## MgZrPd$_2$ in Fm$\bar{3}$m, No. 225
DFT (LDA) results
volume: 16.5 Å³ per atom

## tetragonal AgInS$_2$, +2.25% (001) biaxial strain
hybrid DFT (HSE06) results
volume: 25.1 Å³ per atom
expt.: unstrained AgInS2 (I-42d): volume 24.16 Å³/atom (diffraction)

## Na2MnSnS4 in I-4
DFT (PBEsol) results
volume: 24.6 Å³ per atom

## 1T-PtS2 in P-3m1
r2SCAN+D3(BJ) results
volume: 18.5 Å³ per atom
expt.: volume 18.26 Å³/atom (diffraction)